GGA-PBEsol gives AgPbTeF (space group P4/nmm) a static dielectric constant ε$_0$ of 63.
GGA-PBEsol gives Al4PAs3 (space group R3m) (+2% biaxial strain in the (0001) plane, other dimensions held) an energy difference ΔE with respect to the unstrained lattice of 9.769 meV/atom and an average in-plane stress (tensile positive) of 3.425 GPa.
rev-vdW-DF2 predicts that LaCuTe (space group P-6m2) (remark: doubtful) has a ⟨v$_F$⟩ of 3.704 10⁵ m/s.
PET-OMat-S (machine-learned potential) predicts that HgSb$_2$Te$_2$Cl$_2$ (space group C2/m) has a lowest zone-center optical phonon frequency (negative if imaginary) of 17.46 cm-1.
r²SCAN gives BiGaO$_3$ (space group Cm) a mean atomic volume of 13 A^3/atom.
r²SCAN gives Ti6CdCu2 (space group Fmmm) (remark: doubtful: the cell and its end members may not have kept one structure) a ΔH$_{mix}$ relative to Ti$_2$Cd (I4/mmm) and Ti$_2$Cu (I4/mmm) of 50.97 meV/atom.
GGA-PBEsol predicts that CrMo$_2$Ir$_6$Zn$_3$ (space group Cmmm) (remark: without LO-TO splitting) has a highest phonon wavenumber at q = 0 (without LO–TO splitting) of 255 cm-1.
In experiments on unstrained PtGe (Pnma), the volume is 16.08 Å³/atom (diffraction). vdW-DF2 predicts that MnP-type PtGe (-1.5% biaxial strain in the (100) plane) has a mean atomic volume of 19 A^3/atom.
GGA-PBEsol gives Sn$_4$PbGeSi$_2$ (space group Cm) a ΔH$_f$ of 0.2 eV per atom.
sX-LDA predicts that ordered InAs$_{0.5}$P$_{0.25}$Sb$_{0.25}$ (space group I-4) (+1% biaxial strain in the (001) plane) has a computed E$_g$ of 0.2 eV.
r²SCAN+SOC gives AgCuIn (space group I4mm) (-3% biaxial strain in the (100) plane) a N(E) within ~0.2 eV of E$_F$ of 0.236 states/eV per atom, a ⟨v$_F$⟩ of 12.12 10⁵ m/s, an energy difference ΔE with respect to the unstrained lattice of 0.973 meV/atom and an average in-plane stress (tensile positive) of -0.552 GPa.
GGA-PBEsol predicts that CsRbLiInH$_6$ (space group P3m1) has a c$_{13}$ of 1.74 GPa, a c$_{33}$ of 63.88 GPa, a c$_{44}$ of 7.09 GPa, a ν$_H$ of 0.237, a polycrystalline longitudinal sound velocity of 3.092 km s⁻¹ and an isotropic aggregate V$_S$ of 1.815 km s⁻¹.
r²SCAN+rVV10 gives ordered Sn$_{0.6}$Ge$_{0.4}$S$_2$ (space group P-3m1) (-1.6% biaxial strain in the (0001) plane) (remark: without LO-TO splitting) a highest phonon wavenumber at q = 0 (without LO–TO splitting) of 393 cm-1.
GGA-PBEsol predicts that Pd$_3$Pt$_3$GeSi$_2$ (space group P-6) has a ΔH$_f$ of -0.7 eV per atom.
GGA-PBEsol predicts that Ni2TaAl3 (space group Cmmm) has a ΔH$_f$ of -0.4 eV per atom.
AM05 predicts that the rubidium lithium antimonide RbLi₂Sb (space group R3̄m) has an orientationally averaged effective hole mass (harmonic average) of 0.293 mₑ.
r²SCAN+D3(BJ) predicts that ordered AgAuBr$_{1.5}$Cl$_{2.5}$ (space group P1) has a mean nearest-neighbour (NN) separation for bromine of 2.450 Å.
HISS predicts that ordered AlP$_{0.6}$Sb$_{0.4}$ (space group Imm2) has a computed E$_g$^dir of 1.150 eV.
r²SCAN+SOC gives Ti$_4$Ni$_4$In$_2$BiSb (space group I-4) a mean atomic volume of 17 A^3/atom.
PET-OMat-S (machine-learned potential) gives TiSiC$_2$ (space group R3m) (+0.5% uniaxial strain along [0001]) a mean atomic volume of 12 A^3/atom.
HSE predicts that Nb$_3$CrC$_4$ (space group Pm-3m) (+1% biaxial strain in the (001) plane) has a computed E$_g$ of 0.0 eV.
vdW-DF-cx predicts that Nb4GeC2Sb (space group P-6m2) has a N(E) within ~0.2 eV of E$_F$ of 0.529 states/eV per atom.
GW (G0W0@r²SCAN) predicts that SnPtS4 (space group Imma) (on the lattice of SnPtSe4) has a computed E$_g$^dir of 2.063 eV.
GGA-PBEsol predicts that ordered Sc$_{0.5}$Al$_{0.5}$N (space group I4$_1$/amd) (at 12 GPa) has an a-axis length of 4.276 Å, a lattice constant c of 8.254 Å, a mass density of 4.398 g/cc, an average nearest-neighbor distance of 2.011 Å, a shortest bond length from Al to its first coordination sphere of 1.967 Å and a longest Al–neighbour distance in the first coordination sphere of 2.140 Å.